Calculated properties

With PBE+D3(BJ), we obtain for Ca4 O1 P1 Sb1 (No. 107) a volume of 23.4 Å³ per atom.
With DFT-PBE, we obtain for C2 Si1 Ta1 (No. 156) (uniaxially strained by +0.75% along [0001]) a volume of 12.5 Å³ per atom.
Calculations on C2 Si1 Ti1 (No. 8) (biaxially strained by +1.2% in the (001) plane) with PET-OMat-S (machine-learned potential) yield a volume of 12.1 Å³ per atom.
With MACE-MPA-0 (machine-learned potential), we obtain for corundum-type Mn2O3 (R-3c) a volume of 10.9 Å³ per atom. In experiments on Mn2O3 (Ia-3), the volume is 10.44 Å³/atom (diffraction).
Calculations on ZrO2 (P42/nmc) with DFT-PBE yield a volume of 11.4 Å³ per atom. Experimentally, it has a volume of 11.16 Å³/atom (diffraction).
Calculations on Co1 Ni1 Sb6 (No. 12) (biaxially strained by +2% in the (001) plane) with DFT-PBEsol yield a volume of 24.3 Å³ per atom.
With DFT-PBE, we obtain for Ge4 S5 Se2 Te1 (No. 8) a volume of 22.9 Å³ per atom.
With DFT-PBE, we obtain for Pt3NiGe2Si2 (Pm) a volume of 15.5 Å³ per atom.
Calculations on MnFe5Ni6 (P4/mmm) (-2% biaxial strain in the (001) plane) with MACE-MPA-0 (machine-learned potential) yield a volume of 11.2 Å³ per atom.
With PBE+D3(BJ), we obtain for KCuH3 (I4/mcm) a volume of 11.1 Å³ per atom.
With PET-OMat-S (machine-learned potential), we obtain for Ge1 Pt4 Si3 (No. 6) (biaxially strained by +0.5% in the (010) plane) a volume of 15.8 Å³ per atom.
With DFT-PBE, we obtain for In1 Mo1 (No. 221) a volume of 18.2 Å³ per atom.
Calculations on CuAu-ordered Ga<sub>2</sub>PAs (No. 115) with DFT-PBEsol yield a volume of 21.8 Å³ per atom.
With r²SCAN+rVV10, we obtain for 1T-NbTe<sub>2</sub> (No. 164) a volume of 27.1 Å³ per atom. When NbTe2 (C2/m) is measured, the volume is 26.20 Å³/atom (diffraction).
Calculations on O4 Ti1 Zr1 (No. 7) (biaxially strained by -2.4% in the (010) plane) with DFT (LDA) yield a volume of 10.4 Å³ per atom.
Calculations on Ga1 N2 Sc1 (No. 156) with PET-OMat-S (machine-learned potential) yield a volume of 13.2 Å³ per atom.
Calculations on Cu1 O2 Sn1 (No. 6) with MACE-MPA-0 (machine-learned potential) yield a volume of 13.7 Å³ per atom.
With DFT-PBE, we obtain for WC-type VC a volume of 9.4 Å³ per atom. As measured, VC (Fm-3m) has a volume of 9.14 Å³/atom (diffraction).
With DFT-PBEsol, we obtain for In2 P1 Sb1 (No. 160) (biaxially strained by +0.8% in the (11-20) plane) a volume of 30.2 Å³ per atom.
With GFN1-xTB (tight binding), we obtain for Rh1 Ru11 (No. 38) (biaxially strained by -1.2% in the (010) plane) a volume of 13.9 Å³ per atom.
With MACE-MPA-0 (machine-learned potential), we obtain for As1 Ca4 Cs1 O3 (No. 187) a volume of 26.2 Å³ per atom.
Calculations on Ag1 Br1 I1 Na1 (No. 160) with DFT-PBE yield a volume of 30.0 Å³ per atom.
With PBE+U, we obtain for Eu4 Ga12 Ni1 (No. 229) a volume of 20.5 Å³ per atom.
With PET-OMat-S (machine-learned potential), we obtain for Mo1 N2 Ti3 (No. 7) a volume of 12.5 Å³ per atom.
With DFT-PBEsol, we obtain for Bi1 Cd1 Cl1 S2 (No. 62) (biaxially strained by -1% in the (100) plane) a volume of 23.0 Å³ per atom. As measured, unstrained Bi1 Cd1 Cl1 S2 (Pnma) has a volume of 23.76 Å³/atom (293 K, diffraction).
With DFT-PBEsol, we obtain for Co4 Ni1 Ru3 (No. 38) a volume of 11.5 Å³ per atom.
Calculations on Li2 O6 Sb1 Ta1 (No. 83) (at a pressure of 6 GPa) with PET-OMAD-S (machine-learned potential) yield a volume of 10.9 Å³ per atom.
Calculations on HfZr (P-6m2) with DFT-PBEsol yield a volume of 22.0 Å³ per atom.
Calculations on F1 Li1 (No. 225) with PET-OMat-S (machine-learned potential) yield a volume of 8.4 Å³ per atom. Measurements on F1 Li1 (Fm-3m) find a volume of 8.17 Å³/atom (diffraction).
Calculations on Ge1 La1 N1 O2 (No. 24) with SevenNet-l3i5 (machine-learned potential) yield a volume of 12.1 Å³ per atom.
Calculations on La2 Pd3 Pt3 (No. 115) (biaxially strained by -2% in the (100) plane) with PET-OMAD-S (machine-learned potential) yield a volume of 17.8 Å³ per atom.
With rigid-ion Morse (force field), we obtain for Mg5 O7 Zn2 (No. 12) a volume of 9.4 Å³ per atom.